compound	symmetry	case	functional	remark	result	observed
4H-germanium	-	(0001) slab, 6.6 Å film, hydrogen-capped	PBEsol	-	ionization energy 4.56 eV	-
mercury sulfide	-	film with its surfaces parallel to the (110) planes, about 12 Å thick, with Se for the outermost S	HSE06@PBE	-	calculated energy band gap 1.03 eV	-
YScIn2N4	Pmm2	-	PBE	-	low-frequency dielectric constant 70.2	-
trigonal Si3Ge2Sn	P3m1	-	PBEsol	-	C33 155.0 GPa; C44 42.33 GPa; ν_VRH 0.232; empirical Vickers hardness estimate 7.202 GPa; polycrystalline longitudinal sound velocity 5.733 km s⁻¹; isotropic aggregate V_S 3.388 km s⁻¹	-
monoclinic PtPdNi2Ge4	Pm	-	BLYP	-	calculated energy band gap 0.00 eV	-
NaLiO4	P2/m	-	PBE+D3(BJ)	doubtful: it includes the strain energy of another functional's geometry	ΔH_f -0.86 eV atom⁻¹	-
rhombohedral RbO3Br	R3m	(11-20) slab, 9.2 Å film	r²SCAN	-	ionization energy 6.93 eV	-
monoclinic Cs4Hg2TeS3	Pm	-	PET-MAD-S 1.6 (machine-learned potential)	-	Debye temperature from elastic constants 86.76 K	-
InAlP2	Pmc21	(010) surface, 20.8 Å film	HSE06@PBE	doubtful: the step to a band edge, which was taken from another method's bands, may not hold here	calculated energy band gap 2.11 eV	Al0.5In0.5P (alloy, F-43m): smallest direct gap = 2.69 eV (film, 5 K)
Sc3In	-	(111) film, about 8 Å thick, with Cd for the outermost In	PBEsol	-	workfunction 3.82 eV	-
HfTiIr2Si4	Pm	-	LDA	-	average DOS within approximately ±0.4 eV of the Fermi level 0.510 states/eV per atom	-
rhombohedral ZnInAlS4	R3m	(11-20) slab, 9.9 Å film	r2SCAN+rVV10	-	electron affinity (EA) 4.31 eV	-